We ran PET-OMat-S (machine-learned potential) on MnFe2Pt2Co [P4/mmm] and found that its bulk elastic modulus is 181 GPa.
When BaK2GeSSe3 [No. 1] is calculated with DFT-HSE06, the atomic volume is 30.7 Å3/atom.
When Zr2CrWTa4C8 [No. 2] (ε_biax = -3% in the (001) plane) is calculated with MACE-MPA-0 (machine-learned potential), the atomic volume is 10.8 Å3/atom.
When C20H8Cl4N2 [No. 14] (pressure: 4 GPa) is calculated with HSE06+D3(BJ), the calculated band-gap energy is 0.71 eV.
We ran DFT-r2SCAN on MoGe [Pnma] and found that its DOS within ~0.2 eV of E_F is 0.296 states/eV per atom.
We ran DD-r²SCANH on AuS2Cl [No. 20] (-0.5% axial strain in the [100] direction) (remark: doubtful: the k-points may have missed a band edge, or a crossing of bands) and found that its calculated band-gap energy is 1.88 eV.
We ran MS-PBEl on Ti2Rh [No. 139] and found that its DOS within ~0.2 eV of E_F is 0.431 states/eV per atom and its mean Fermi velocity ⟨v_F⟩ is 4.268 10⁵ m/s.
We ran v2-sregTM on Sr2Y2O5 [P4/mmm] (remark: doubtful) and found that its directional harmonic mean hole mass ⟨1/m_h*⟩⁻¹ is 1.293 mₑ.
When TiNi5Cu2 [No. 139] (ε_biax = +1.6% in the (001) plane) is calculated with GAM (remark: doubtful: the average over energy may be far from the value at the Fermi level itself, and can even change the other way), the DOS within ~0.2 eV of E_F is 0.578 states/eV per atom.
When Nb2Ti3Cu4 [No. 164] is calculated with DFT-HSE06, the atomic volume is 15.1 Å3/atom.
We ran DFT-PBEsol on Fe6InSb [No. 123] (+3.6% biaxial (001) strain at constant perpendicular cell length) and found that its DOS within ~0.2 eV of E_F is 0.778 states/eV per atom, its spin polarization near the Fermi level is -20.61 %, its highest spin magnetic moment among all atomic sites is 2.528 μB, its MAE per atom (> 0 for easy axis) is -0.012 meV per atom, its E_MCA/V (easy axis positive) is -0.135 MJ/m³ and its orbital part of the moment on the most strongly magnetic element is 0.072 μB.
When YMnIn [C2/m] is calculated with r²SCAN+rVV10 (remark: doubtful: it includes the strain energy of another functional's geometry), the E_f is -0.08 eV per atom.
We ran PBEsol+SOC on BaRuSbO6 [No. 149] and found that its magnetization M is 0.32 μB per atom.
When L12 TiCo3 [Pm-3m] (+0.8% uniaxial strain along [111]) is calculated with DFT-r2SCAN (remark: doubtful), the atomic volume is 11.6 Å3/atom. Experimentally, unstrained TiCo3 (Pm-3m) has a volume of 11.80 Å³/atom (diffraction).
We ran r²SCAN+D3(BJ) on C3H6N8 [No. 2] (pressure: 1.5 GPa) (remark: doubtful) and found that its directional harmonic mean hole mass ⟨1/m_h*⟩⁻¹ is 3.116 mₑ.
We ran PET-OMAD-S (machine-learned potential) on Ta15Ru [Pm-3m] (at 10 GPa) and found that its atomic volume is 16.5 Å3/atom.